DFT-r2SCAN run on CaNb2Ga4 (I4/mmm), (112) surface finished: work function = 3.81 eV
DFT (LDA) run on W35C37 (Cm) finished: volume = 10.1 Å³/atom
DFT-r2SCAN run on KPbBiTeO6 (P2) finished: formation energy = -1.36 eV/atom
DFT-r2SCAN run on (001) YWSbO6 surface (P2/c) (remark: perhaps lowered by a distortion) finished: surface energy = 0.50 J/m2
DFT-r2SCAN run on Na15CuSi16O16N16 (P1) finished: bulk modulus = 112 GPa
DFT-HSE06 run on In3AsSe3 (Pmn21) finished: calculated band gap = 1.01 eV
DFT-r2SCAN run on LiZr7Zn8 (P4/mmm) finished: formation energy = -0.28 eV/atom
DFT-r2SCAN run on TlTa4Sb11O32 (P1) finished: net magnetic moment = 0.00 μB/atom
DFT-r2SCAN run on Ti2Ir3Al (C2/m) finished: formation energy = -1.01 eV/atom
DFT-r2SCAN run on La3YSi4O13 (P-1) finished: shear modulus = 52 GPa, Young's modulus = 138 GPa
r²SCAN+U run on Sr3Fe2TiO8 (P4/mmm) finished: density = 5.16 g/cm³, energy above competing phases = 25 meV/atom
r²SCAN+rVV10, averaged at 300 K run on La3InO6 (Cmc21) finished: mean hole mass = 4.08 mₑ
DFT-r2SCAN run on CmZn15GaGe15As24P8 (P1) (remark: the magnetic order is undecided) finished: largest atomic moment = 6.62 μB, magnetisation = 0.06 T, lead of parallel spins over the best other order = -0.1 meV per magnetic atom
the study of a defect in DD-RSH-CAM (with r²SCAN+rVV10's lattice and size correction) run on Ca2C3 (C2/m), carbon vacancy (VC) finished: defect's donor level by DD-RSH-CAM, below the conduction-band bottom = 0.42 eV, distance of the C vacancy's deepest level from a band edge, by DD-RSH-CAM = 0.94 eV
r²SCAN+rVV10 run on TiOF (P4/mmm) finished: density = 4.32 g/cm³, cohesive energy = 6.31 eV/atom, states at Fermi level = 0.381 per eV per atom; vs experimental value: TiOF (rutile, P42/mnm): density = 4.22 g/cm³ (X-ray density, X-ray cell)
DFT-r2SCAN run on (110) farringtonite Mg3(PO4)2 surface finished: ionization energy = 7.22 eV
r²SCAN+rVV10 run on Ba2Sr2GeTe2 (Fdd2) finished: volume = 36.6 Å³/atom
DFT-r2SCAN run on Lu16O23 (P1), neutral Lu vacancy finished: change of the net moment by a vacancy = 1 μB
DFT-r2SCAN run on NaCuTiO3 (C2/m) finished: shear modulus = 16 GPa, Young's modulus = 45 GPa
DFT-r2SCAN run on Ge3Sb2O9 (P63/m) finished: Fröhlich coupling α of the electrons = 2.59, binding of the electrons' large polaron = 166.8 meV, mass of the electrons' large polaron = 1.821 mₑ, Fröhlich coupling α of the holes = 3.34, binding of the holes' large polaron = 217.9 meV, mass of the holes' large polaron = 3.779 mₑ
DFT-r2SCAN run on Sc2Hf5Nb3C10 (P21/m) finished: net magnetic moment = 0.00 μB/atom
DFT-r2SCAN run on RhPt5 (P-3m1) finished: volume = 15.1 Å³/atom
r²SCAN+rVV10 run on Cs2GaTaSe4S (C2) finished: bulk modulus = 19 GPa
DFT-r2SCAN run on Cr8Mn4Si23 (C2) finished: net magnetic moment = 0.00 μB/atom
DFT-HSE06 run on CaLa2S4 (I-42d) finished: calculated band gap = 3.06 eV; vs experimental value: CaLa2S4 (Th3P4 type, I-43d): band gap = 2.7 eV (powder)
r²SCAN+rVV10 run on BaThO3 (R3c) finished: formation energy = -3.67 eV/atom
r²SCAN+rVV10 run on BiHf7Si7BO32 (P-42m), (110) surface finished: surface energy = 1.31 J/m2
DFT-r2SCAN run on VFeCo2 (P4/mmm) finished: volume = 11.3 Å³/atom
DFT-r2SCAN run on Hf3TaGaC3 (R3m) finished: volume = 13.9 Å³/atom
DFT-r2SCAN run on CsZr6Se8 (P-3) finished: volume = 24.0 Å³/atom
r²SCAN+rVV10 run on V2O5 (Pnma) finished: volume = 12.4 Å³/atom; vs experimental value: V2O5 (Pmmn): volume = 12.80 Å³/atom (292 K, diffraction)
DFT-r2SCAN run on beta-In(IO3)3, no spin finished: density = 5.33 g/cm³, cohesive energy = 3.04 eV/atom